1. Hf₂SnSrO₆ (R3): SCAN (remark: doubtful) CBM effective mass 1.33 m_0
2. HgB₂GeO₆ (R3̄), (112̄0) biaxial strain, ε = -2.25%: rSCAN CBM effective mass 0.49 m_0
3. CdAl2O4 (P21/m), -2% biaxial strain in the (001) plane: DFT (PBEsol) CBM effective mass 0.35 m_0
4. CdSnO2 (Pmm2), at 8 GPa: r²SCAN+rVV10 CBM effective mass 0.28 m_0
5. AgLiB₂S₄ (I4̄): HSE06 hybrid DFT CBM effective mass 0.42 m_0
6. AlAgSiS₄ (I4̄): PBEsol+D3(BJ) CBM effective mass 0.29 m_0
7. CClN (Pmmn): mBEEF (remark: doubtful) CBM effective mass 1.02 m_0
8. HgKPS₄ (I4̄): DFT (PBEsol) CBM effective mass 0.64 m_0
9. Li2CrBr4 (C2/m), +1.6% biaxial strain in the (010) plane: r2SCAN meta-GGA CBM effective mass 1.68 m_0
10. coesite (SiO₂), uniaxially strained by -2.4% along [001]: DFT (PBEsol) CBM effective mass 0.47 m_0 [measured: SiO2 (amorphous): electron mass 0.5 m_e (film, tunnelling effective mass, thermally grown thin oxide, Fowler-Nordheim tunnelling)]
11. Ga₅P₂AsSb₂ (I4̄m2): mTASK CBM effective mass 0.10 m_0
12. Ti₄K₂O₉ (C2/m): HSE06 hybrid DFT CBM effective mass 2.39 m_0
13. Ta₂NiCl₁₂ (P1̄), uniaxially strained by -3.6% along [100], zero transverse strain: rVV10 (remark: doubtful) CBM effective mass 3.90 m_0
14. BaSe₂Te (P4̄2₁m): DFT (PBEsol) (remark: doubtful) CBM effective mass 0.32 m_0
15. Ruddlesden–Popper Ti₂Sr₃O₇: r2SCAN meta-GGA CBM effective mass 0.64 m_0
16. LaTaO4 (Pbca), +2.4% biaxial strain in the (001) plane, other dimensions held: HSE06 hybrid DFT CBM effective mass 0.79 m_0
17. AuLiRb₂H₆ (I4/mmm), uniaxially strained by +1% along [100], zero transverse strain: PBEsol+D3 (remark: doubtful) CBM effective mass 0.89 m_0
18. C3H8ClNO4 (P21/c), at 4 GPa: rVV10 CBM effective mass 1.70 m_0
19. C₉H₄Cl₃IO (P1̄): DFT-LDA CBM effective mass 3.02 m_0
20. cubic CdSe (F4̄3m), (110) biaxial strain, ε = +2.4%: DFT (PBEsol) (remark: doubtful: the gap is so narrow that the bands may be inverted) CBM effective mass 0.04 m_0 [measured: CdSe (F-43m): electron mass 0.119 m_e (film, doped, 10.5 nm, 4.2 K, cyclotron resonance)]
21. Rb3TaTe4 (I-43m): r2SCAN meta-GGA CBM effective mass 0.84 m_0
22. Li9BiSb2 (Immm), +0.75% biaxial strain in the (001) plane: r2SCAN meta-GGA (remark: doubtful) CBM effective mass 0.35 m_0
23. GaPO4 (P6222): TASK CBM effective mass 0.53 m_0
24. CrNa₃H₆ (C2/m), (001) biaxial strain, ε = -1%: DFT (PBEsol) CBM effective mass 0.86 m_0